We ran HSE06 on 36H-carborundum (uniaxially strained by +1.5% along [0001]) and found that its cell parameter a is 3.070 Å, its unit cell dimension c is 91.82 Å, its ρ is 3.199 g/cm^3, its mean distance to the closest neighbouring atom is 1.885 Å, its shortest Si–X distance (X in the first shell) is 1.884 Å and its longest Si–neighbour distance in the first coordination sphere is 1.911 Å. Experiment gives unstrained SiC (P3m1) a = 3.078, c = 90.65 Å (diffraction). Experiment gives unstrained SiC (hexagonal, P63mc) a density of 3211 kg/m³ (298 K). When NaAg3HfTe4 in P-43m, #215 is calculated with AK13, the calculated direct band gap is 2.600 eV. We ran PBEsol on Sc5Rh4Cu in P4/mmm and found that its volume per atom is 16.3 Å³/atom. When BaGdFe4O7 in I-4 is calculated with TASK, the magnetization M is 1.85 μ_B/atom. We ran HSE06+D3(BJ) on CS2 in Pbcn (at 6 GPa) and found that its conduction-band effective mass is 0.71 m_0. We ran RPA@r2SCAN on MgTiH6 in R-3, #148 (remark: doubtful: it includes the strain energy of another functional's geometry) and found that its formation energy is 0.23 eV per atom. We ran optB88-vdW on Pd8Ge in I4/mmm and found that its formation energy is -0.13 eV per atom. When Hf5Se4 in I4/m is calculated with TM, the electronic DOS in a window of about ±0.2 eV centered on the Fermi energy is 0.435 states/eV per atom. We ran TM on Ba2Y2O5 in P4/mmm, #123 and found that its formation energy is -3.16 eV per atom. We ran PBEsol on CuCd2InSe4 in I-42m and found that its volume per atom is 26.2 Å³/atom. We ran PBEsol on Sc4CoAg3 in P4/mmm, #123 and found that its volume per atom is 18.1 Å³/atom. When Ag7Au in C2/m, #12 is calculated with r2SCAN+rVV10, the electronic DOS in a window of about ±0.2 eV centered on the Fermi energy is 0.232 states/eV per atom.